Computed values

According to DFT (PBEsol), Rb₂TiH₅ [P4/mmm] has a volume of 19 Å³ per atom.
According to DFT (r2SCAN), La₂FeTe [R3̄m] has a volume of 32 Å³ per atom.
At the DFT (PBEsol) level, CdTe [P6₃/mmc] (P = 4 GPa) shows a volume of 30 Å³ per atom. Experimentally, CdTe (F-43m) at ambient pressure has a volume of 34.01 Å³/atom (diffraction).
At the PET-OMat-S (machine-learned potential) level, Cr₄MgGa [P4/nmm] (remark: not the ground state) shows a volume of 14 Å³ per atom.